Within HSE06, RbKPtC2 in P3m1 is found to have a theoretical Eg (direct) of 1.780 eV.
YInO₃ in P6₃/mmc, no. 194 (on the lattice of LaInO3) was studied in HSE06, where its theoretical bandgap equals 3.18 eV. Measurements on unstrained YInO3 (P63cm) find a band gap of 3.8 eV (powder, diffuse reflectance edge).
NaAg₂ScCl₆ in R3̄, no. 148 (-1% uniaxial strain along [1-100]) was studied in PBEsol, where its atomic volume equals 23.2 Å^3/atom.
Ir₂Bi₂SeS in P2₁, no. 4 was studied in LDA, where its excess enthalpy over a mechanical mixture of P213 IrBiSe and P213 IrBiS equals 10.29 meV atom⁻¹.
Within PBEsol, Mn₃Pt in Pm3̄m, no. 221 (+3% biaxial strain in the (110) plane) (remark: doubtful) is found to have an atomic volume of 12.4 Å^3/atom.
Within WC, ZrO₂ in P4₂/nmc, no. 137 is found to have a theoretical bandgap of 3.84 eV. Experimentally, it has a band gap of 5.8 eV (tetragonal).
CdI2-type SnSe₂ (+2% uniaxial strain along [0001], other dimensions held) was studied in r2SCAN+D3(BJ), where its mean NN distance equals 2.714 Å, its minimum first-shell distance around Sn equals 2.714 Å and its first-shell Sn bond distance (max.) equals 2.714 Å.
alpha-MoB was studied in OFR2, where its density of electronic states g(E) within roughly 0.2 eV on either side of the Fermi level equals 0.336 states/eV per atom.